Within HSE06@PBE, barium magnesium niobate (Ba3MgNb2O9) [P-3m1] (at 10 GPa) is found to have a calculated bandgap energy of 4.75 eV.
AuGaAsCl [I2_12_12_1] was studied in MACE-MPA-0 (machine-learned potential), where its modulus of rigidity (Hill average) equals 9.95 GPa, its Young's modulus (Voigt–Reuss–Hill average) equals 26.13 GPa, its ν (Hill average) equals 0.313, its polycrystalline longitudinal sound velocity equals 2.581 km s⁻¹, its transverse elastic wave velocity in the polycrystal equals 1.347 km s⁻¹ and its θD from elastic constants equals 146.8 K.
cubic Laves phase Au2Pb was studied in DFT (r2SCAN), where its mean atomic volume equals 21.9 Å³/atom. In the lab, it shows a volume of 20.75 Å³/atom (diffraction).
Within rev-vdW-DF2, FeVN2Cl2 [P-6m2] (+2% uniaxial strain along [1-100], other dimensions held) is found to have a D(E) averaged from about 0.2 eV below to about 0.2 eV above EF of 0.456 states/eV per atom, a spin polarisation of the electronic states near the Fermi level of 19.88 %, a maximum spin magnetic moment on a single atom of 3.411 μB, a ΔE vs. the undeformed cell of 3.254 meV atom⁻¹ and an applied uniaxial stress (σ > 0 for tension) of 3.550 GPa.
rocksalt gallium nitride was studied in DFT (LDA), where its ΔHf equals -0.35 eV per atom. As measured, GaN (P63mc) has a formation enthalpy of -37.7 kcal/mol, or -0.817 eV/atom (standard heat of formation extracted from N2 equilibrium pressure curve, equilibrium N2 pressure).
A sheet of ordered W0.5Mo0.5Te2 was studied in HSE03, where its calculated minimum direct band gap equals 1.511 eV.
InSbNi2O6 [R3] (-3% biaxial strain in the (0001) plane, other dimensions held) was studied in PET-OMat-S+D3(BJ) (machine-learned potential), where its ΔE vs. the undeformed cell equals 28.57 meV atom⁻¹ and its ⟨σ∥⟩ (tension positive) equals -14.42 GPa.
Within PBE+D3(BJ), TiReS4 [P-6m2] is found to have a density ρ of 5.684 g/cm³, a ⟨dNN⟩ of 2.404 angstrom, a lattice parameter a of 3.257 angstrom, a lattice parameter c of 11.52 angstrom and a ⟨dNN⟩ (Ti site, 6-fold coordination) of 2.413 angstrom.
Within rev-vdW-DF2, Bi2SbGaTe6 [Cm] (+1% biaxial strain in the (100) plane) (remark: doubtful) is found to have a D(E) averaged from about 0.2 eV below to about 0.2 eV above EF of 0.147 states/eV per atom.
Within DFT (LDA), Ti2IrPtSi4 [Pm] (-3% biaxial strain in the (100) plane) is found to have a D(E) averaged from about 0.2 eV below to about 0.2 eV above EF of 0.374 states/eV per atom, a ΔE vs. the undeformed cell of 26.23 meV atom⁻¹ and a ⟨σ∥⟩ (tension positive) of -10.38 GPa.
Within rev-vdW-DF2, Ge2As2Te5 [P-3m1] (+1% uniaxial strain along [11-20]) is found to have a ΔE vs. the undeformed cell of 0.579 meV atom⁻¹ and an applied uniaxial stress (σ > 0 for tension) of 0.708 GPa.
MnFeNi6 [P4/mmm] (-0.75% biaxial strain in the (001) plane) was studied in DFT (PBE), where its net spin moment equals 1.23 μB per atom.
Within SevenNet-l3i5 (machine-learned potential), CaRh2O4 [Fd-3m] (+3% uniaxial strain along [111]) is found to have a mean atomic volume of 13.1 Å³/atom. Measurements on unstrained CaRh2O4 (Pnma) find a volume of 10.48 Å³/atom (diffraction).
Within DFT (PBE), chromium(III) fluoride (CrF3) [R-3c] (on the lattice of MoF3) is found to have a net spin moment of 0.00 μB per atom.
Within MACE-MPA-0 (machine-learned potential), RuRh2Ni [P3m1] (remark: without LO-TO splitting) is found to have a highest-frequency Γ mode without LO–TO splitting of 251 cm^-1.
Within DFT (PBEsol), FePd2Pt [Pmmm] (+1.6% uniaxial strain along [010], other dimensions held) is found to have a net spin moment of 1.00 μB per atom.
Within DFT (PBE), Pb3Se2Te [Immm] (-2.4% uniaxial strain along [010]) is found to have a lattice parameter a of 4.482 angstrom, a length of lattice vector b of 6.206 angstrom, a lattice parameter c of 13.46 angstrom, a density ρ of 8.045 g/cm³, a ⟨dNN⟩ of 3.105 angstrom and a smallest first-neighbour distance of lead of 3.103 angstrom.
Within r2SCAN+D3(BJ), Bi3SbSTe5 [P1] (+2.25% shear strain between [010] and [100]) is found to have a ΔE vs. the undeformed cell of 1.298 meV atom⁻¹ and a shear stress of 0.559 GPa.
Hf2ZrBC2 [P3m1] was studied in PET-OMAD-S (machine-learned potential), where its mean atomic volume equals 12.9 Å³/atom.
Within PBE+D3(BJ), ordered W0.5Mo0.5S1.5Te0.5 [P3m1] (+1.5% biaxial strain in the (0001) plane) is found to have a ΔE vs. the undeformed cell of 6.102 meV atom⁻¹ and a ⟨σ∥⟩ (tension positive) of 3.431 GPa.
Within PBE0@PBE, In2GaAl3N6 [Cm] (-0.8% uniaxial strain along [010]) is found to have a calculated bandgap energy of 3.29 eV.
rutile germanium dioxide [P4_2/mnm] was studied in DFT (PBEsol), where its mean atomic volume equals 9.4 Å³/atom. Experimentally, it has a volume of 9.20 Å³/atom (diffraction).
In2ScGa2AlN6 [Cm] (+0.5% uniaxial strain along [001]) was studied in DFT (LDA), where its harmonic average of the effective mass of holes over crystal directions equals 1.134 m0.
Within DFT (LDA), Ag2Na2PF [P4mm] (at 10 GPa) is found to have a lattice parameter a of 3.636 angstrom, a lattice parameter c of 6.553 angstrom, a density ρ of 5.974 g/cm³, a ⟨dNN⟩ of 2.253 angstrom and a ⟨dNN⟩ (Na site, 12-fold coordination) of 2.661 angstrom.
Within PET-OMat-S (machine-learned potential), Y2InN3 [P-3m1] (at 10 GPa) is found to have a bulk elastic modulus of 192 GPa.
alpha-nickel(II) sulfide (+1.2% biaxial strain in the (0001) plane) was studied in DFT (PBE), where its lattice parameter a equals 3.492 angstrom, its lattice parameter c equals 5.136 angstrom, its density ρ equals 5.556 g/cm³, its ⟨dNN⟩ equals 2.390 angstrom, its smallest first-neighbour distance of sulfur equals 2.390 angstrom and its maximum first-shell bond length around sulfur equals 2.390 angstrom. Experimentally, unstrained NiS (NiAs type, P63/mmc) has a density of 5.5 g/cm³. Experimentally, unstrained NiS (P63/mmc) has a = 3.439, c = 5.351 Å (300 K, diffraction).
ordered Zr0.5Hf0.5N [P-6m2] was studied in PET-OMat-S (machine-learned potential), where its C44 equals 113.3 GPa, its ν (Hill average) equals 0.253, its polycrystalline longitudinal sound velocity equals 6.404 km s⁻¹, its transverse elastic wave velocity in the polycrystal equals 3.684 km s⁻¹ and its θD from elastic constants equals 533.0 K.
AgGaOS [P3m1] was studied in DFT (PBE), where its ΔHf equals -0.53 eV per atom.
Within LAK, Ta6CN2 [P312] is found to have a D(E) averaged from about 0.2 eV below to about 0.2 eV above EF of 0.268 states/eV per atom.
hexagonal close-packed lithium (+3.6% biaxial strain in the (11-20) plane) was studied in PBE+D3, where its D(E) averaged from about 0.2 eV below to about 0.2 eV above EF equals 0.482 states/eV per atom, its mean Fermi velocity ⟨vF⟩ equals 7.950 10⁵ m/s, its ΔE vs. the undeformed cell equals 3.868 meV atom⁻¹ and its ⟨σ∥⟩ (tension positive) equals 0.885 GPa.
Within DFT (LDA), MgAl [P2/m] (-0.5% uniaxial strain along [001]) is found to have a mean atomic volume of 18.9 Å³/atom.
Within DFT (PBE), CuAlCr4S8 [F-43m] (at 8 GPa) is found to have a D(E) averaged from about 0.4 eV below to about 0.4 eV above EF of 0.125 states/eV per atom, a spin polarisation of the electronic states near the Fermi level of 25.63 % and a maximum spin magnetic moment on a single atom of 2.888 μB. As measured, CuAlCr4S8 (F-43m) at ambient pressure has an ordered moment of 2.2 μB (for Cr, 2 K, powder neutron diffraction).